First-principles data

With hybrid DFT (HSE06), we obtain for NiPtSi4 (#18) a ΔH_f of -0.35 eV/atom.
Calculations on Cs3SeO4F (#140) with SevenNet-0 (machine-learned potential) yield an atomic volume of 23.7 A^3/atom.
Calculations on BaSrAu2Sn (#8) with PET-MAD-S 1.6 (machine-learned potential) yield an aggregate shear-wave velocity V_S of 1.407 km s⁻¹ and a Debye temperature derived from elastic moduli of 153.2 K.
With DFT (LDA), we obtain for MgPbSnTe3 (P3m1) (-3% uniaxial strain along [0001]) a computed E_gap of 0.00 eV.
Calculations on Ti4InSiC2 (P-6m2) with hybrid DFT (HSE06) yield an atomic volume of 13.7 A^3/atom.
With DFT-PBEsol, we obtain for TiCo5 (#8) (remark: without LO-TO splitting) a highest phonon wavenumber at q = 0 (without LO–TO splitting) of 293 cm-1.
Calculations on CaB6 (#221) with hybrid DFT (HSE06) yield an atomic volume of 10.1 A^3/atom. Experiment gives CaB6 (Pm-3m) a volume of 10.17 Å³/atom (diffraction).
With r2SCAN+rVV10, we obtain for Zr4S6SeTe (#156) an electronic DOS in a window of about ±0.4 eV centered on the Fermi energy of 0.230 states/eV per atom.
With hybrid DFT (HSE06), we obtain for TaZnAl2 (I-4m2) an electronic DOS in a window of about ±0.2 eV centered on the Fermi energy of 0.253 states/eV per atom, a Fermi-surface average of v_F of 7.155 10⁵ m/s, a VRH shear modulus G of 91.55 GPa, an E_VRH of 223.6 GPa, a total energy with respect to the I4/mmm structure of 4.53 meV/atom and a Poisson's ratio ν_H in the Hill approximation of 0.221.
Calculations on AlTaO4 (Cmc21) with DFT (r2SCAN) yield an atomic volume of 11.9 A^3/atom. Measurements on AlTaO4 (C2/m) find a volume of 11.73 Å³/atom (diffraction).
With hybrid DFT (HSE06), we obtain for SrPtAl2 (P21/m) an electronic DOS in a window of about ±0.4 eV centered on the Fermi energy of 0.398 states/eV per atom.
With AM05, we obtain for ScGa2 (#63) an electronic DOS in a window of about ±0.2 eV centered on the Fermi energy of 0.593 states/eV per atom.
With AM05, we obtain for Ta2Se3 (#11) (+1.5% uniaxial strain along [100], other dimensions held) an electronic DOS in a window of about ±0.2 eV centered on the Fermi energy of 0.432 states/eV per atom.
With DFT (LDA), we obtain for Li2PbI4 (#74) (remark: doubtful: it includes the strain energy of another functional's geometry) a ΔH_f of -1.20 eV/atom.
With DFT (r2SCAN), we obtain for Y4Hf3 (#139) an electronic DOS in a window of about ±0.2 eV centered on the Fermi energy of 1.463 states/eV per atom, a VRH shear modulus G of 24.47 GPa, an E_VRH of 63.89 GPa, a C11 of 110.1 GPa, a C12 of 16.02 GPa and a C13 of 42.72 GPa.
Calculations on ZnO (#156) (+1.2% biaxial strain in the (0001) plane) with rigid-ion Morse (force field) yield an atomic volume of 11.8 A^3/atom. In the lab, unstrained ZnO (P63mc) shows a volume of 11.90 Å³/atom (293 K, diffraction).
Calculations on Ga2GeO5 (Pnnm) (at 5 GPa) with PET-OMAD-S (machine-learned potential) yield an atomic volume of 11.9 A^3/atom.
Calculations on InS (#58) (+1.5% shear strain between [010] and [001]) with DFT (r2SCAN) yield a m_e* of 0.37 m_e. When unstrained InS (orthorhombic, Pnnm) is measured, the electron mass is 0.4 m_e.
Calculations on In2AgAu3Sn3 (#156) (on the lattice of In2CuAu3Sn3) with DFT (r2SCAN) (remark: doubtful) yield an electronic DOS in a window of about ±0.2 eV centered on the Fermi energy of 0.276 states/eV per atom.
Calculations on C10H10O4S2 (#2) with rVV10 yield a computed E_gap of 2.62 eV.
Calculations on TaAuGa2 (#123) with DFT (r2SCAN) yield a C13 of 120.5 GPa, a C33 of 218.3 GPa, a C44 of 42.97 GPa, a Poisson's ratio ν_H in the Hill approximation of 0.367, a longitudinal acoustic velocity (polycrystalline average) of 4.081 km s⁻¹ and an aggregate shear-wave velocity V_S of 1.869 km s⁻¹.
With DFT-PBEsol, we obtain for TiFeRhGe (#216) a density of 8.930 g/cm³, a mean nearest-neighbour distance of 2.564 Å, an a-axis length of 5.922 Å and a mean distance d_avg of the 8 nearest atoms from the Ti site of 2.564 Å.
With DFT (LDA), we obtain for MgV2B6 (P6/mmm) an electronic DOS in a window of about ±0.2 eV centered on the Fermi energy of 0.250 states/eV per atom.
Calculations on NiAuSn6 (#148) with DFT-PBEsol yield an atomic volume of 23.5 A^3/atom.